Computed values

1. Y₈C₂BiPb₃ (Amm2): hybrid DFT (HSE06) calculated band gap 0.0 eV
2. bismuth selenide (R-3m), at 2 GPa: DFT (r2SCAN) volume 27 Å³ per atom [observed: Bi2Se3 (R-3m) at ambient pressure: volume = 28.38 Å³/atom (diffraction)]
3. ScTaCoZn (P4mm): MS1 (remark: doubtful: it includes the strain energy of another functional's geometry) formation energy -0.2 eV per atom
4. WMoS₄ (Pmmn): PET-OMAD-S (machine-learned potential) (remark: doubtful: it includes the strain energy of another functional's geometry) energy relative to the P-6m2 order with 0% unlike pairs -3.352 meV/atom
5. Pt₈GaGe₂ (Immm): DFT (PBEsol) lowest optical phonon at the zone centre (negative if imaginary) 52.77 cm⁻¹
6. Sr₆TaO₈ (Fm-3m), ε_biax = -1% in the (001) plane: SevenNet-l3i5 (machine-learned potential) energy relative to the unstrained cell 1.495 meV/atom, mean in-plane stress, positive in tension -1.352 GPa
7. CoPtFe₅ (R3m): MACE-MPA-0 (machine-learned potential) lowest optical phonon at the zone centre (negative if imaginary) 31.85 cm⁻¹
8. Ti₄CoCu₈Al₃ (P4/mmm), ε_biax = +1.6% in the (001) plane: hybrid DFT (HSE06) (remark: doubtful: the cells may be in different spin or electronic states, so their differences needn't come from the stated change) density of states within about 0.4 eV of the Fermi level 0.394 states/eV per atom, spin polarisation near the Fermi level 8.44 %, largest spin moment on one atom 2.214 μB
9. CuBSSe (Cc), at 12 GPa: hybrid DFT (HSE06) calculated smallest direct gap 2.095 eV, hole mass (harmonic mean over directions) 0.352 m_e
10. CoPtNi₂Si₄ (I4mm), ε_biax = +1.2% in the (001) plane: mTASK calculated band gap 0.0 eV
11. Cd₆SSe₄Te (P3m1): DFT (PBEsol) density 5.553 g/cm³, mean distance to the nearest neighbour 2.627 Å, lattice constant a 4.327 Å, lattice constant c 21.21 Å, mean distance from the Cd site to its 4 nearest neighbours 2.653 Å
12. CaNaAuGeS₄ (C2), ε_biax = -4.5% in the (010) plane: DFT (PBEsol) calculated band gap 1.2 eV